Computed values

formula & symmetry & system & method & remark & result & experimental value \\
\hline
alpha-AlCuCl4 & - & Hg-on-Al substitution (HgAl), sublattice concentration 1/4 & DFT (PBEsol) & - & calculated widest gap near the Fermi level 2.090 eV; calculated gap between filled and empty levels 0.000 eV & undoped AlCuCl4 (P-42c): optical gap 4.3 eV (powder, diffuse reflectance edge) \\
GeSi3O8 & Cmmm & P substituting for O (site 1 of 3), 1 in 16 & rVV10 & - & calculated widest gap near the Fermi level 1.011 eV; calculated gap between filled and empty levels 1.011 eV & - \\
SiS2-type BeBr2 & - & - & HSE06 hybrid DFT & - & calculated widest gap near the Fermi level 6.587 eV; calculated gap between filled and empty levels 6.587 eV & - \\
trigonal SnSSe & P3m1 & neutral S vacancy defect (VS) (site 2 of 4), simulation box of 36 atoms & vdW-DF & - & calculated widest gap near the Fermi level 0.510 eV; calculated gap between filled and empty levels 0.510 eV & SnSSe (alloy, P-3m1): band gap 1.59 eV (nanostructure, diffuse reflectance) \\
monoclinic Al2GaN3 & Cm & neutral Al vacancy defect (VAl) (site 4 of 4), simulation box of 36 atoms & DFT (PBE) & - & calculated widest gap near the Fermi level 2.486 eV; calculated gap between filled and empty levels 0.289 eV & Al2GaN3 (alloy, P63mc): band gap 4.87 eV (film, optical transmittance and reflectance) \\
orthorhombic ZnMgO2 & Ima2 & neutral O vacancy defect (VO) (next to 1 Mg and 3 Zn), simulation box of 32 atoms & DFT (PBEsol) & - & calculated widest gap near the Fermi level 1.421 eV; calculated gap between filled and empty levels 1.421 eV & Mg0.5Zn0.5O (alloy): band gap 4.5 eV (film) \\
trigonal Zn6S3SeTe2 & P3m1 & As-on-S substitution (AsS) (site 1 of 3), sublattice concentration 1/9 & RPBE & - & calculated widest gap near the Fermi level 0.695 eV; calculated gap between filled and empty levels 0.000 eV & - \\
tetragonal In2MgS4 & I41/amd & - & DFT (PBE) & - & calculated widest gap near the Fermi level 1.855 eV; calculated gap between filled and empty levels 1.855 eV & - \\
trigonal Ag3IBr2 & P-3m1 & neutral Ag self-interstitial (Ag_i), simulation box of 24 atoms & DFT (PBE) & - & calculated widest gap near the Fermi level 0.475 eV; calculated gap between filled and empty levels 0.000 eV & - \\
orthorhombic HfZr3O8 & Pmm2 & - & HSE06@PBE & - & calculated widest gap near the Fermi level 6.167 eV; calculated gap between filled and empty levels 6.167 eV & - \\
monoclinic SnSi5C6 & Cm & neutral C vacancy defect (VC) (site 1 of 6), simulation box of 36 atoms & revPBE & - & calculated widest gap near the Fermi level 0.913 eV; calculated gap between filled and empty levels 0.000 eV & - \\
triclinic ZnHg2Cd5Se8 & P1 & - & HSE06 hybrid DFT & - & calculated widest gap near the Fermi level 1.112 eV; calculated gap between filled and empty levels 1.112 eV & - \\
trigonal Ga4SeS3 & P3m1 & neutral Se vacancy defect (VSe), 32-atom supercell at -2.4% (0001) epitaxial strain & HSE06@PBE & - & calculated widest gap near the Fermi level 1.142 eV; calculated gap between filled and empty levels 1.142 eV & - \\
rhombohedral AlFe2BiO6 & R3 & - & HSE06 hybrid DFT & - & calculated widest gap near the Fermi level 2.745 eV; calculated gap between filled and empty levels 2.745 eV; largest spin moment on one atom 3.936 μB & - \\
rhombohedral ZrNCl & R-3m & neutral H in an interstitial position (H_i), simulation box of 24 atoms & PBE+D3(BJ) & - & calculated widest gap near the Fermi level 1.959 eV; calculated gap between filled and empty levels 0.000 eV & undoped ZrNCl (R-3m): band gap 3.0 eV \\
BiSb5Se3Te6 & Cm & neutral Te vacancy (site 5 of 6), 45-atom cell & PBE+D3(BJ) & - & calculated widest gap near the Fermi level 0.244 eV; calculated gap between filled and empty levels 0.244 eV & - \\
Rb2AgSb & Cmcm & Mg substituting for Ag, 12.5% Mg & HSE06 hybrid DFT & - & calculated widest gap near the Fermi level 1.243 eV; calculated gap between filled and empty levels 0.000 eV; net spin moment of the cell 1 μB; largest spin moment on one atom 0.029 μB & - \\
Ba2SnTiO6 & Amm2 & As substituting for O (next to 1 Ti), 1 in 18 & PBE0 & - & calculated widest gap near the Fermi level 0.941 eV; calculated gap between filled and empty levels 0.669 eV; net spin moment of the cell 1 μB; largest spin moment on one atom 0.356 μB & - \\
wurtzite AlAs & - & Sn-on-Al substitution (SnAl), sublattice concentration 1/24 & r2SCAN0 & - & calculated widest gap near the Fermi level 1.660 eV; calculated gap between filled and empty levels 0.966 eV; largest spin moment on one atom 0.117 μB & undoped AlAs (F-43m): band gap 2.16 eV \\
monoclinic Sb4S4BrI3 & Pm & As-on-S substitution (AsS) (site 3 of 4), sublattice concentration 1/8 & PBE+D3(BJ) & - & calculated widest gap near the Fermi level 0.931 eV; calculated gap between filled and empty levels 0.000 eV & - \\
trigonal Al6P2NAs3 & P31m & - & r2SCAN meta-GGA & - & calculated widest gap near the Fermi level 1.318 eV; calculated gap between filled and empty levels 1.318 eV & - \\
alpha-Si3N4 & - & - & GFN1-xTB (tight binding) & - & calculated widest gap near the Fermi level 4.784 eV; calculated gap between filled and empty levels 4.784 eV & optical gap 5.6 eV (powder, diffuse reflectance edge) \\
orthorhombic AuAgF4 & Fmmm & K-on-Ag substitution (KAg), sublattice concentration 1/4 & HSE06@PBE & doubtful & calculated widest gap near the Fermi level 3.210 eV & - \\
tetragonal Ag2KSbS4 & I-42m & Mn-on-Ag substitution (MnAg), sublattice concentration 1/8 & DFT (PBE) & doubtful: the moment doesn't fit the electron count, so bands are partly filled on this k-mesh & calculated widest gap near the Fermi level 0.226 eV; calculated gap between filled and empty levels 0.000 eV & - \\
rhombohedral GeSb2Se2Te2 & R3m & Cl-on-Se substitution (ClSe) (6-fold site), sublattice concentration 1/8 & rev-vdW-DF2 & - & calculated widest gap near the Fermi level 0.313 eV; calculated gap between filled and empty levels 0.000 eV & - \\
orthorhombic SnSi3O8 & Immm & Bi-on-Sn substitution (BiSn), sublattice concentration 1/4 & r2SCAN meta-GGA & - & calculated widest gap near the Fermi level 1.960 eV; calculated gap between filled and empty levels 0.147 eV & - \\
Sb2Se3 & Pnma & neutral Se vacancy (2-fold site), 40-atom cell & PBE+D3 & - & calculated widest gap near the Fermi level 0.323 eV; calculated gap between filled and empty levels 0.323 eV & undoped Sb2Se3 (Pnma): band gap 1.2 eV (300 K) \\
orthorhombic Mg3CaH8 & Immm & neutral H vacancy defect (VH) (next to 1 Ca, 1 H and 2 Mg), simulation box of 24 atoms & HSEsol & - & calculated widest gap near the Fermi level 2.322 eV; calculated gap between filled and empty levels 0.692 eV; net spin moment of the cell 1 μB; largest spin moment on one atom 0.139 μB & - \\
AlTaO4 & C2/m & P substituting for O (site 1 of 4), 1 in 24 & DFT-LDA & - & calculated widest gap near the Fermi level 1.268 eV; calculated gap between filled and empty levels 0.625 eV & - \\
trigonal Al3AsP2 & P3m1 & - & HSEsol & - & calculated widest gap near the Fermi level 2.005 eV; calculated gap between filled and empty levels 2.005 eV & - \\
Sb2SeTe2 & - & neutral Sb vacancy in a sheet, 35-atom cell & PBE+D3(BJ) & doubtful: the moment doesn't fit the electron count, so bands are partly filled on this k-mesh & calculated widest gap near the Fermi level 0.730 eV; calculated gap between filled and empty levels 0.000 eV & - \\
rhombohedral SnGe2Si5 & R3m & - & HSE06@PBE & - & calculated widest gap near the Fermi level 0.697 eV; calculated gap between filled and empty levels 0.697 eV & - \\